Computed values

With TM, we obtain for PdAuAgIn in I4̄m2, no. 119 (-1.2% (100) biaxial strain) a volume of 16.9 Å³ per atom.
Calculations on Zr₂N₂Te in P6₃/mmc, no. 194 with hybrid DFT (HSE06) yield a volume of 16.5 Å³ per atom.
With DFT (LDA), we obtain for ordered Hg₀.₂₅Zn₀.₇₅S₀.₇₅Se₀.₂₅ in P3m1, no. 156 a volume of 20.9 Å³ per atom.
Calculations on NaCuC₂ in P4/mmm, no. 123 with hybrid DFT (HSE06) yield a volume of 17.7 Å³ per atom.
Calculations on LiYPdGe in F4̄3m, no. 216 with SevenNet-0 (machine-learned potential) yield a volume of 17.5 Å³ per atom.
Calculations on Ca2Cu3Si in R-3m with PET-MAD-S 1.6 (machine-learned potential) yield a volume of 17.1 Å³ per atom.
With DFT (r2SCAN), we obtain for Rh2O3(II)-type In₂O₃ (+1.5% (001) biaxial strain) a volume of 12.5 Å³ per atom. In experiments on unstrained In2O3 (R-3c), the volume is 12.61 Å³/atom (diffraction).
Calculations on Ti₂VAlN₂ in Imm2, no. 44 with DFT-PBEsol yield a volume of 11.6 Å³ per atom.
Calculations on BaCdO₂ in P3₁21, no. 152 with PBEsol+D3(BJ) yield a volume of 18.8 Å³ per atom. Experimentally, BaCdO2 (Pnma) has a volume of 16.86 Å³/atom (diffraction).
With rMS-RPBEl, we obtain for TiHg in P4/nmm, no. 129 a volume of 19.1 Å³ per atom. When TiHg (P4/mmm) is measured, the volume is 18.29 Å³/atom (diffraction).
With SevenNet-0 (machine-learned potential), we obtain for VAg₄ in Fmmm, no. 69 a volume of 16.9 Å³ per atom.
Calculations on Cs₃K₃Br₂ClI₃ in Cm, no. 8 with DFT (LDA) yield a volume of 39.5 Å³ per atom.
With revTPSS, we obtain for CoB in P6₃/mmc, no. 194 a volume of 8.0 Å³ per atom. As measured, CoB (Pnma) has a volume of 7.86 Å³/atom (diffraction).
With DFT (LDA), we obtain for Bi₂O₃ in R3̄c, no. 167 a volume of 15.7 Å³ per atom. Experiment gives Bi2O3 (P-421c) a volume of 16.88 Å³/atom (diffraction).
With DFT (r2SCAN), we obtain for MgZn₅S₃Te₃ in P3m1, no. 156 a volume of 24.6 Å³ per atom.
Calculations on Pt₃Cu in P6₃/mmc, no. 194 with EAM (force field) yield a volume of 14.0 Å³ per atom.
Calculations on TlGa₃Al₂N₆ in P3m1, no. 156 with DFT-PBEsol yield a volume of 11.9 Å³ per atom.
Calculations on IrSiSe in P21/c with GAM yield a volume of 17.9 Å³ per atom.
Calculations on CsRbPtH₂ in R3m, no. 160 with SevenNet-l3i5 (machine-learned potential) (remark: doubtful: it relaxed to a cell whose proportions differ from the given one's by over 8%) yield a volume of 31.8 Å³ per atom.
With DFT-PBEsol, we obtain for SrAu₂GaSn in Imm2, no. 44 a volume of 22.5 Å³ per atom.
Calculations on NaIn₃ in I4/mmm, no. 139 with PET-OMAD-S (machine-learned potential) yield a volume of 24.8 Å³ per atom.
With DFT (r2SCAN), we obtain for YZnP in P6̄m2, no. 187 a volume of 18.4 Å³ per atom.
With DFT (LDA), we obtain for Sc₃Zr in Pm3̄m, no. 221 a volume of 21.9 Å³ per atom.
Calculations on NbRe₃ in P4₂/mmc, no. 131 with DFT (r2SCAN) yield a volume of 15.5 Å³ per atom.